Co5Ni4 (I4/mmm), +1.5% shear strain between [001] and [110] by r²SCAN → calculated band-gap energy 0.00 eV
AgAlSiS4 (I-4) by HSE06 → calculated band-gap energy 4.07 eV
SSeSn (P63mc), under biaxial strain of +3% in the (0001) plane, other dimensions fixed by HSE06 → calculated band-gap energy 1.38 eV [expt.: SSeSn (alloy, P-3m1): band gap 1.59 eV (nanostructure, diffuse reflectance)]
Mo4MnGaSe8 (F-43m) by r²SCAN → calculated band-gap energy 0.00 eV
MnS (I-4m2) by HSE06 → calculated band-gap energy 3.58 eV
CdGeP2 chalcopyrite, ordered variant in I-4 by LDA → calculated band-gap energy 0.70 eV [expt.: CdGeP2 (I-42d): band gap 1.72 eV]
FeSi-type RuSi (P213), +2.4% uniaxial strain along [110] by HSE06 → calculated band-gap energy 0.65 eV [expt.: unstrained RuSi (P213): band gap 0.31 eV (activated resistivity)]
Cd2Mg6Se9Te3Zn4 (Pm) by r²SCAN → calculated band-gap energy 1.07 eV
Al2Ho (Fd-3m), [001] axis strained uniaxially by +3.6% by LDA (remark: not the ground state) → calculated band-gap energy 0.00 eV
B2Ga2N3P (P3m1) by HSE06 → calculated band-gap energy 0.00 eV
C10H6Tl2F4N4 (C2/m), P = 1 GPa by N12 → calculated band-gap energy 1.54 eV
SrAu2GeS4 (I222) by revPBE0 → calculated band-gap energy 2.24 eV